Computed values

Q: What does TPSS give for SnWO5 (Cc) (remark: doubtful: it includes the strain energy of another functional's geometry)?
A: The E_f is -1.80 eV atom⁻¹.

Task: estimate the PBE result for an isolated sheet of MoReS₄ (uniaxially strained in-plane by +1%, normal to a shortest lattice vector, remaining dimensions unchanged).
Answer: density of states N(E) averaged over approximately E_F ± 0.2 eV 0.564 states/eV per atom, strain energy per atom 0.813 meV/atom and uniaxial membrane stress (negative in compression) 0.864 N/m

Q: What does PET-OMAD-S+D3(BJ) (machine-learned potential) give for ordered InTe₀.₅Se₀.₅ (R3m) ((0001) in-plane biaxial strain of -4.5%)?
A: The average volume per atom is 28.0 Å³ per atom.

Q: What does revPBE give for HfSi₃O₈ (P2/m)?
A: The electron band mass is 0.71 mₑ.

Task: estimate the PBE result for RbAgGeF6 (P3m1) (+1.6% uniaxial strain along [0001]).
Answer: average volume per atom 17.3 Å³ per atom

Task: estimate the r²SCAN result for GaP.
Answer: average volume per atom 20.2 Å³ per atom
Measurements on it find a volume of 20.24 Å³/atom (diffraction).

Q: What does PET-OMat-S (machine-learned potential) give for LiScS2 (R-3m)?
A: The C44 is 24.31 GPa, the Poisson's ratio (Hill) is 0.238, the v_L (polycrystal) is 6.125 km s⁻¹, the isotropic aggregate V_S is 3.593 km s⁻¹ and the Debye temperature from elastic constants is 452.5 K.

Q: What does PBEsol give for Cr₂AlNbTe₆ (R3)?
A: The density of states N(E) averaged over approximately E_F ± 0.2 eV is 0.451 states/eV per atom, the spin polarisation in the vicinity of the Fermi level is -20.48 % and the largest atomic spin magnetic moment is 2.490 μ_B.

Task: estimate the vdW-DF2 result for ordered LiCd₀.₅Zn₀.₅F₃ (R3) ((11-20) in-plane biaxial strain of -1%).
Answer: electron band mass 0.52 mₑ

Q: What does PBE give for HfSnS₃O (Cm)?
A: The average volume per atom is 21.5 Å³ per atom.

Task: estimate the PBEsol result for FeCoNi (P3m1) (under +1.2% shear between [0001] and [1-100]).
Answer: net spin moment 1.61 μ_B/atom
Experimentally, unstrained Fe0.333Co0.333Ni0.333 (alloy, Fm-3m) has a saturation moment per atom of 1.702 μB (5 K, SQUID magnetometry).

Task: estimate the LDA result for Cu₃Sn (P6₃/mmc) (-3% biaxial strain in (0001), no Poisson relaxation).
Answer: mean NN distance 2.531 Å, minimum first-shell coordination distance d_min of Cu 2.497 Å and maximum first-shell Cu–neighbour separation r_max 2.772 Å

Q: What does MACE-MPA-0 (machine-learned potential) give for ordered Ba₀.₅Sr₀.₅GeO₃ (P4/mmm)?
A: The average volume per atom is 12.0 Å³ per atom.

Task: estimate the MACE-MPA-0 (machine-learned potential) result for Ga₃PAs₂ (Imm2).
Answer: bulk modulus 73 GPa

Q: What does PBEsol give for LiPtCu (Imma)?
A: The E_f is -0.25 eV atom⁻¹.

Q: What does r2SCANh give for TiSiO₄ (P2)?
A: The calculated bandgap energy is 5.21 eV.

Task: estimate the SevenNet-0 (machine-learned potential) result for Y₂Hf₂O₇ pyrochlore (P = 4 GPa).
Answer: lowest zone-center optical phonon frequency (negative if imaginary) 46.64 1/cm

Q: What does LDA give for Si2GeSn (P3m1) (+1.5% uniaxial strain along [11-20])?
A: The mean strain normal to the load axis is -0.389 %.

Task: estimate the PBE result for 211 MAX phase Nb₂AlC (P = 6 GPa).
Answer: lowest zone-center optical phonon frequency (negative if imaginary) 87.08 1/cm

Q: What does WC give for an isolated sheet of GeBiSbTe₄ (remark: doubtful)?
A: The electron affinity (EA) is 4.27 eV.

Task: estimate the PW91 result for rutile SnO₂ (P4₂/mnm).
Answer: calculated bandgap energy 1.06 eV
As measured, it has a band gap of 3.6 eV (bulk).

Q: What does SCAN give for ordered Hf₀.₅Zr₀.₅O₂ (P2₁) ((001) in-plane biaxial strain of +2.4%)?
A: The calculated direct gap E_g,dir is 4.568 eV.

Q: What does PBE give for InSb (lattice parameters set to GaSb values)?
A: The Voigt–Reuss–Hill shear modulus is 17.65 GPa, the VRH-averaged elastic modulus E is 49.60 GPa, the C11 is 101.3 GPa, the C12 is 80.40 GPa and the C44 is 25.07 GPa.
Measurements on unstrained InSb (F-43m) find a shear modulus of 23 GPa (isotropic average). Measurements on unstrained InSb (ZnS type, F-43m) find a C11 of 67.2 GPa (single crystal, adiabatic). Measurements on unstrained InSb (cubic ZnS structure, F-43m) find a C44 of 30.2 GPa. Measurements on unstrained InSb (zincblende, F-43m) find a Young's modulus of 61.9 GPa (isotropic polycrystal average) and a C12 of 36.49 GPa (single crystal, 298 K, adiabatic).

Task: estimate the PET-OMat-S (machine-learned potential) result for CrSb₂ (Fdd2) ((010) in-plane biaxial strain of -3%).
Answer: average volume per atom 22.5 Å³ per atom
When unstrained CrSb2 (Pnnm) is measured, the volume is 22.59 Å³/atom (diffraction).

Task: estimate the rev-vdW-DF2 result for SnGeSeTe (Pmn21).
Answer: E_f -0.26 eV atom⁻¹

Q: What does PBEsol give for TiVSi₄ (Amm2)?
A: The a is 3.551 Å, the cell length b is 3.453 Å, the cell length c is 13.01 Å, the theoretical density is 4.396 g/cm3 and the mean NN distance is 2.467 Å.

Task: estimate the LDA result for TaW₄Mo₃ (Cmmm) (uniaxial [010] strain of +2%).
Answer: calculated bandgap energy 0.00 eV

Task: estimate the MACE-MPA-0 (machine-learned potential) result for FeB-type TiSi (Pnma) (-3% uniaxial strain along [100], other dimensions held).
Answer: strain energy per atom 9.026 meV/atom and axial stress under uniaxial loading (tensile positive) -6.779 GPa

Task: estimate the PBE result for a sheet of WMo2ReTe8.
Answer: density of states N(E) averaged over approximately E_F ± 0.2 eV 0.274 states/eV per atom, spin polarisation in the vicinity of the Fermi level 9.64 % and largest atomic spin magnetic moment 0.333 μ_B

Task: estimate the PBEsol result for Dy₂IrNi (Fm-3m).
Answer: average volume per atom 18.6 Å³ per atom

Q: What does r2SCAN+D3(BJ) give for ordered Hf₀.₅Zr₀.₅TaTe₄ (P2/m) (uniaxial [010] strain of -1.2%)?
A: The maximum first-shell Hf–neighbour separation r_max is 2.857 Å and the mean strain normal to the load axis is 0.288 %.

Q: What does PBEsol give for Ti6VC2N5 (R3m) (+1% biaxial strain in the (0001) plane)?
A: The density of states N(E) averaged over approximately E_F ± 0.4 eV is 0.397 states/eV per atom, the strain energy per atom is 3.341 meV/atom and the mean in-plane normal stress in the tension-positive convention is 5.788 GPa.